First-principles data

We ran PET-OMAD-S (machine-learned potential) on In3GaAs2Sb2 (P-4m2) and found that its K0 is 48 GPa.
When monoclinic HfZrNi2Si4 (#6) is calculated with PET-OMat-S (machine-learned potential), the K0 is 140 GPa.
We ran MACE-MPA-0 (machine-learned potential) on rhombohedral LiBiZr2O6 (#146) and found that its K0 is 82 GPa.
When cubic Zr4CoIr3Sb4 (#215) is calculated with MACE-MPA-0 (machine-learned potential), the K0 is 162 GPa.
When monoclinic Y2Sc3InN6 (#12) is calculated with PBE, the K0 is 174 GPa.
When alpha-titanium is calculated with PET-OMat-S (machine-learned potential), the K0 is 108 GPa. Experimentally, it has a bulk modulus of 108 GPa (polycrystal, 293 K).
When orthorhombic InAlO3 (#74) is calculated with PBEsol, the K0 is 197 GPa.
We ran PET-OMat-S (machine-learned potential) on orthorhombic CaCdPCl (#25) and found that its K0 is 39 GPa.
We ran MACE-MPA-0 (machine-learned potential) on TaNbMo2P4 (Amm2) and found that its K0 is 220 GPa.
We ran PW91 on cubic aluminum (#225) and found that its K0 is 75 GPa. When it is measured, the bulk modulus is 70 GPa (approximate).
We ran EAM (force field) on rhombohedral CoNi2Cu2 (#166) and found that its K0 is 146 GPa.
When Yb3SnO (Pm-3m) (on the lattice of Sr3SnO) is calculated with PBEsol, the K0 is 16 GPa.
When trigonal GaYN2 (#156) is calculated with PBE, the K0 is 119 GPa.
When Fe2N3 (P-3m1) is calculated with PET-OMat-S (machine-learned potential), the K0 is 292 GPa.
We ran PET-MAD-S 1.6 (machine-learned potential) on monoclinic SnGeSi4N8 (#6) and found that its K0 is 210 GPa.
When monoclinic In2Ga2N3As (#6) is calculated with PET-OMAD-S (machine-learned potential), the K0 is 113 GPa.
When trigonal MgZn2O3 (#156) is calculated with rigid-ion Morse (force field), the K0 is 141 GPa.
We ran PBEsol on AlB2-type VB2 (P6/mmm) and found that its K0 is 300 GPa. In experiments on it, the bulk modulus is 286 GPa.
We ran EAM (force field) on Co3NiTi2 (Amm2) and found that its K0 is 142 GPa.
When trigonal TaSi2CGe2 (#156) is calculated with PET-MAD-S 1.6 (machine-learned potential), the K0 is 118 GPa.
We ran MACE-MPA-0 (machine-learned potential) on HfZrSi2Se8 (I-4m2) and found that its K0 is 50 GPa.
We ran PBE on rhombohedral In2PAs (#160) and found that its K0 is 54 GPa.
We ran LDA on chalcopyrite ZnGeAs2 (I-42d) and found that its K0 is 73 GPa.
We ran PET-OMAD-S+D3(BJ) (machine-learned potential) on trigonal In3GaSe4 (#156) and found that its K0 is 36 GPa.
We ran SevenNet-0 (machine-learned potential) on tetragonal Sr4As2O (#139) and found that its K0 is 42 GPa.
When rhombohedral GeSn4 (#166) is calculated with MACE-MPA-0 (machine-learned potential), the K0 is 36 GPa.
We ran SevenNet-0 (machine-learned potential) on orthorhombic BaSnRu2O6 (#44) and found that its K0 is 111 GPa.
When rock-salt tin selenide (in the unit cell of PbSe) is calculated with LDA, the K0 is 45 GPa. Measurements on unstrained SnSe (Pnma) find a bulk modulus of 31 GPa (isothermal).
When trigonal Cd4Be2S3Se3 (#156) is calculated with MACE-MPA-0 (machine-learned potential), the K0 is 55 GPa.
We ran MACE-MPA-0+D3(BJ) (machine-learned potential) on rhombohedral AlCdInO4 (#160) and found that its K0 is 151 GPa.
When rhombohedral ScGa3B4O12 (#155) is calculated with MACE-MPA-0 (machine-learned potential), the K0 is 173 GPa.
When trigonal magnesium orthogermanate (#164) is calculated with PBEsol, the K0 is 113 GPa. Experimentally, Mg2GeO4 (olivine, Pnma) has a bulk modulus of 120 GPa (single crystal, 298 K, adiabatic).